Computed values

With r2SCAN meta-GGA, we obtain for double perovskite Ba2MgTeO6 (remark: doubtful) a hole mass (harmonic mean over directions) of 1.288 m_e. With PBE0+SOC, we obtain for Cs2CaH2F2 (I4/mmm) (remark: without LO-TO splitting) a highest zone-center phonon of 904 cm-1. With HSE06 hybrid DFT, we obtain for Mg2ScPd2 (C2/m) (+1.6% uniaxial strain along [001]) a volume of 18 Å³/atom. With r2SCAN meta-GGA, we obtain for CsK2BiF6 (R3) a formation energy of -2.8 eV/atom. With DFT (PBEsol), we obtain for HgSbAs (R3m) a lattice constant a of 3.896 Å, a lattice constant c of 17.87 Å, a density of 8.427 g/cm³ and a mean distance to the nearest neighbour of 2.834 Å. Calculations on Ti2WSi2 (P4/mbm) with PBEsol+DMFT yield a largest lasting moment of a d shell in the paramagnet of 0.078 μB, a largest instantaneous moment of a d shell of 1.609 μB and a mass enhancement of the quasiparticles of 1.080. With Stillinger-Weber (force field), we obtain for CdHgSTe (Pm) an elastic Debye temperature of 190.8 K. With rev-vdW-DF2, we obtain for Sc3Pt2 (P-3m1) a volume of 20 Å³/atom. With DFT (PBEsol), we obtain for Li2LaPd2 (Fmmm) a density of states within about 0.4 eV of the Fermi level of 0.396 states/eV per atom and a highest zone-centre vibration of the computed cell of 402.0 cm⁻¹. With DFT (PBEsol), we obtain for LiAu2BiCl6 (R-3) (remark: without LO-TO splitting) a highest zone-center phonon of 255 cm-1. Calculations on TaNbV10 (C2/m) with HSE06 hybrid DFT yield a density of states within about 0.4 eV of the Fermi level of 1.147 states/eV per atom. With revPBE0, we obtain for Al2BNP2 (Cm) a calculated band gap of 1.6 eV. Calculations on RuB (P-6m2) (+1% biaxial strain in the (10-10) plane) with r2SCAN meta-GGA yield a lattice constant c of 2.873 Å, a density of 9.116 g/cm³, a mean distance to the nearest neighbour of 2.184 Å, a shortest distance from Ru to its first shell of neighbours of 2.184 Å, a longest distance from Ru to its first shell of neighbours of 2.193 Å and a strain normal to the (10-10) plane of -0.625 %. When unstrained RuB (WC type, P-6m2) is measured, a = 2.852, c = 2.855 Å. With SevenNet-0 (machine-learned potential), we obtain for Ag2In2SeSTe2 (C2) a volume of 31 Å³/atom. Calculations on Sr4CdPbP2As2 (Pm) with DFT-LDA yield a calculated band gap of 0.3 eV. Calculations on Li2Ag2SeS (Pm) with DFT (PBEsol) (remark: doubtful) yield a static dielectric constant of 12. With DFT (PBEsol), we obtain for Pt3Al (Pm-3m) (ε_biax = -2.4% in the (001) plane) (remark: doubtful) an energy relative to the unstrained cell of 21.07 meV/atom. With DFT (PBEsol), we obtain for In3NbO4 (Imm2) a transverse speed of sound in a polycrystal of 1.637 km/s and an elastic Debye temperature of 204.7 K. With DFT (PBEsol), we obtain for Sc3FeO (Pm-3m) a density of states within about 0.4 eV of the Fermi level of 1.051 states/eV per atom, a spin polarisation near the Fermi level of -3.12 %, a highest zone-centre vibration of the computed cell of 495.4 cm⁻¹ and a largest spin moment on one atom of 2.172 μB. With DFT (PBEsol), we obtain for Ni2MgSb (Fm-3m) a resistivity at 300 K of 19 μΩ cm. With r2SCAN meta-GGA, we obtain for Ba2Cu2Cd2S5 (C2/m) an electron effective mass of 0.27 m_e. With vdW-DF2, we obtain for chalcopyrite ZnSiP2 (I-42d) (-1% uniaxial strain along [110]) an energy relative to the unstrained cell of 0.843 meV/atom and a uniaxial stress, positive in tension of -1.277 GPa. With HSE06 hybrid DFT, we obtain for Mg2SiSe4 (I-42m) a calculated smallest direct gap of 3.888 eV, a shear modulus (Hill average) of 13.64 GPa, a Young's modulus (Hill average) of 35.76 GPa, an elastic constant C11 of 48.65 GPa, an elastic constant C12 of 19.43 GPa and an elastic constant C13 of 27.52 GPa. With HSE06 hybrid DFT, we obtain for Li2Ni3Si (R-3m) a lowest optical phonon at the zone centre (negative if imaginary) of 118.1 cm⁻¹. With r2SCAN meta-GGA, we obtain for Ta2Si (I4/mcm) (ε_biax = -1.5% in the (001) plane) (remark: without LO-TO splitting) a highest zone-center phonon of 439 cm-1. With GW (G0W0 from r²SCAN), we obtain for BaSiN2 (I-42d) ((110) biaxial strain, ε∥ = +2.4%, ε⊥ = 0) a calculated band gap of 3.2 eV. When unstrained BaSiN2 (Cmce) is measured, the optical gap is 4.1 eV (roughly, at an unstated temperature). With DFT (PBEsol), we obtain for LiScPtSi (F-43m) (ε_biax = +1% in the (001) plane) an energy relative to the unstrained cell of 1.454 meV/atom and a mean in-plane stress, positive in tension of 1.760 GPa. Calculations on Ta4GaGe (I422) with DFT (PBEsol) yield a volume of 16 Å³/atom. Calculations on WCo4Al3 (I4/mmm) (with the lattice vectors of WRu4Al3) with r²SCAN+rVV10 yield a density of states within about 0.2 eV of the Fermi level of 0.329 states/eV per atom, a spin polarisation near the Fermi level of 54.28 % and a largest spin moment on one atom of 1.003 μB. With r2SCAN meta-GGA, we obtain for SrTaNO2 (I4cm) a volume of 13 Å³/atom. With r²SCAN+D4, we obtain for InAlGa2P4 (Pmm2) a static dielectric constant of 11. With DFT-LDA, we obtain for stannite Ag2CdGeSe4 (I-42m) a calculated band gap of 0.0 eV.